DFT results

According to DFT (r2SCAN), Hf6N5 (space group C2/m) has a total magnetic moment per atom of 0.00 μ_B/atom.
At the DFT (r2SCAN) level, La3Pd3Se4 (space group I-43d) shows a total magnetic moment per atom of 0.00 μ_B/atom.
According to r2SCAN+rVV10, Ba6Ag2Zn (space group Fmmm) has a volume of 42.5 Å^3/atom.
At the DFT (r2SCAN) level, Mg2Hf(CN2)N2 (space group P-3m1) shows an ε∞ (r2SCAN) of 5.21.
At the r2SCAN+rVV10 level, cinnabar (HgS) (space group P3221) shows a total magnetic moment per atom of 0.00 μ_B/atom.
At the DFT (r2SCAN) level, Y2Mg2Ru (space group I4/mmm) shows a volume of 23.7 Å^3/atom.
At the a learned potential, harmonic, on a structure that the potential relaxed and DFT didn't level, POF7 (space group P1) shows a lowest Γ-point optical phonon frequency from a machine-learned potential (negative if imaginary) of 31 cm^-1, a highest Γ-point phonon frequency without LO-TO splitting (machine-learning potential) of 1007 cm^-1, a phonon ω_min over cell-doubling q (ML potential, < 0 if imaginary) of -9 cm^-1 and an upper limit of the phonon spectrum predicted by an ML potential of 1052 cm^-1.
At the DFT (r2SCAN) level, Mg6HgZn3 (space group P63mc) shows a shear modulus μ of 26 GPa and a modulus of elasticity of 66 GPa.
According to r2SCAN+U, CuBO2 (space group I-4m2) (temperature: 300, grain: 20) has a largest principal value of the r2SCAN+U BTE lattice thermal conductivity tensor at 300 K of 113.10 W/(m K), an average κL at 300 K without isotope scattering (r2SCAN+U, phonon BTE) of 97.20 W/(m K), a four-phonon scattering fraction for heat-carrying modes at 300 K from the Boltzmann transport equation with r2SCAN+U of 13.4 %, a Λ50 (r2SCAN+U phonon BTE, 300 K) of 63.8 nm, a lattice thermal conductivity along the a axis at 300 K from the Boltzmann transport equation with r2SCAN+U of 113.10 W/(m K) and a b-axis κL at 300 K from the phonon BTE with r2SCAN+U of 113.10 W/(m K).
Measurements on Na2BeF4 (P21/c) find a volume of 12.51 Å³/atom (diffraction). According to DFT (r2SCAN), Na2BeF4 (space group Cmcm) has a volume of 11.7 Å^3/atom.
At the ensemble Monte Carlo (on r2SCAN's valleys corrected by HSE06) level, Ag2BeSnS4 (space group I-4) (bands: hse06, direction: fastest, kelvin: 300, field: 100, length: 50) shows an average electron transit velocity for the first 50 nm traveled in a 100 kV/cm field of 1.97 10⁷ cm/s and a MC-simulated electron mobility μn along the applied field of 520 cm²/Vs.
According to DFT (r2SCAN), GaAlSi2As2 (space group P3m1) has an ε∞ (r2SCAN) of 10.58.
According to DFT (r2SCAN), Rb12WO6 (space group R-3) has a ΔHf of -1.21 eV per atom.
At the hybrid DFT (HSE06) level, W6OsPt (space group Pm-3) shows a computed electronic band gap of 0.00 eV.
According to DD-RSH-CAM with spin-orbit coupling, HfTiSn2O6 (space group R3) has a computed electronic band gap of 3.35 eV.
According to r2SCAN, of the electrons alone, at long wavelengths, Ca2Zr7O16 (space group C2/m) has a linear birefringence of 0.099 and a refractive index of 2.099.